First-principles data

r²SCAN gives V$_4$CrCN$_4$ (I4mm, tetragonal) (remark: doubtful) a net magnetic moment μ of 0.11 μ_B/atom.
GGA-PBEsol gives Fe$_2$Rh$_5$Pt (I4/mmm, tetragonal) a net magnetic moment μ of 0.93 μ_B/atom.
r²SCAN predicts that Co$_2$AgCu (R$\bar{3}$m, rhombohedral) (spins parallel) has a net magnetic moment μ of 0.90 μ_B/atom.
TPSS gives FeRh$_4$Si$_2$ (R$\bar{3}$m, rhombohedral) a net magnetic moment μ of 0.58 μ_B/atom.
PBEsol+SOC predicts that RuNi2Pt2Pd (P4/mmm) (-2% biaxial strain in the (001) plane) has a net magnetic moment μ of 0.21 μ_B/atom.
r²SCAN+rVV10 gives AgCrP$_2$S$_6$ (P2/c, monoclinic) (+2.4% uniaxial strain along [001]) (remark: not the ground state) a net magnetic moment μ of 0.30 μ_B/atom.
N12 predicts that CrPt$_7$ (I4/mmm, tetragonal) (-1.5% uniaxial strain along [001]) (remark: doubtful) has a net magnetic moment μ of 0.31 μ_B/atom.
rMS-RPBEl predicts that Mn2Fe3Ga3 (Pmmm) has a net magnetic moment μ of 1.52 μ_B/atom.
TM gives B2 RhFe (Pm-3m) a net magnetic moment μ of 2.13 μ_B/atom. Measurements on RhFe (Pm-3m) find a saturation moment per atom of 1.85 μB (CsCl-type, polycrystal, 52.0 at.% Rh; high-temperature ferromagnetic phase, extrapolated to 0 K, magnetization).
PBEsol+SOC predicts that NbRh$_2$Fe (P4/mmm, tetragonal) has a net magnetic moment μ of 0.78 μ_B/atom.
PBEsol+U gives NiCo2HfO6 (R3) (+0.8% biaxial strain in the (0001) plane) (remark: doubtful: the run may have ended in a false, metastable or unconverged electronic or spin state) a net magnetic moment μ of 0.36 μ_B/atom.
DFT-LDA gives Fe$_2$PtAl$_3$ (P4/mmm, tetragonal) (+2% uniaxial strain along [100]) a net magnetic moment μ of 0.08 μ_B/atom.
DFT-LDA gives Mn$_3$N (P6$_3$22, hexagonal) a net magnetic moment μ of 1.79 μ_B/atom.
r²SCAN predicts that LuFeC$_2$ (P4/nmm, tetragonal) has a net magnetic moment μ of 0.48 μ_B/atom.
PBEsol+SOC predicts that FeIr$_4$In$_3$ (P4/mmm, tetragonal) has a net magnetic moment μ of 0.50 μ_B/atom.
AK13 gives MnTiO$_3$ (Pnma, orthorhombic) (remark: not the ground state) a net magnetic moment μ of 1.00 μ_B/atom.
MS0 predicts that Ti$_2$Ir$_2$Co$_2$ZnAl (P$\bar{4}$m2, tetragonal) has a net magnetic moment μ of 0.13 μ_B/atom.
vdW-DF-cx gives L12-ordered CoPt$_3$ a net magnetic moment μ of 0.68 μ_B/atom. When it is measured, the saturation moment per atom is 0.7 μB.
GGA-PBEsol predicts that Fe$_4$Ni$_2$CdGa (P$\bar{4}$m2, tetragonal) has a net magnetic moment μ of 1.22 μ_B/atom.
optB86b-vdW predicts that Ce2AsCl2I (P4mm) has a net magnetic moment μ of 0.31 μ_B/atom.
HSE predicts that Sr2SnRuO6 (C2/m) has a net magnetic moment μ of 0.20 μ_B/atom.
r²SCAN gives Fe$_3$CoMn$_2$ (C2/m, monoclinic) (+0.8% biaxial strain in the (001) plane) a net magnetic moment μ of 2.55 μ_B/atom.
HSE predicts that SmSnO (P4/nmm, tetragonal) (on the lattice of LuSnO) has a net magnetic moment μ of 1.68 μ_B/atom.
DFT-LDA predicts that Ti$_3$V$_3$C$_4$ (P3m1, trigonal) has a net magnetic moment μ of 0.07 μ_B/atom.
r²SCAN+rVV10 predicts that MnFe2Pt2Pd5 (P4mm) has a net magnetic moment μ of 1.24 μ_B/atom.
r²SCAN gives TiPtIn (P$\bar{6}$2m, hexagonal) a net magnetic moment μ of 0.15 μ_B/atom.
r²SCAN predicts that Sc$_2$MnCuPb$_4$ (Amm2, orthorhombic) has a net magnetic moment μ of 0.42 μ_B/atom.
GGA-PBEsol predicts that Co$_7$Ni$_2$Cu (P3m1, trigonal) (-3.6% uniaxial strain along [0001], other dimensions held) has a net magnetic moment μ of 1.20 μ_B/atom.
r²SCAN predicts that NbCo4Mo5 (P4/mmm) (on the lattice of NbW4Mo5) has a net magnetic moment μ of 1.02 μ_B/atom.
GGA-PBEsol predicts that Ba$_2$FePtO$_6$ (Fm$\bar{3}$m, cubic) (+1.6% biaxial strain in the (110) plane) has a net magnetic moment μ of 0.54 μ_B/atom.
MS0 predicts that Fe$_5$Ga (C2/m, monoclinic) (spins ferromagnetic) has a net magnetic moment μ of 1.96 μ_B/atom.
HSEsol gives NiPtF$_6$ (P312, trigonal) a net magnetic moment μ of 0.25 μ_B/atom. As measured, NiPtF6 (LiSbF6 type, R-3) has a saturation moment per atom of 0.136 μB (4.2 K, magnetization vs 1/H).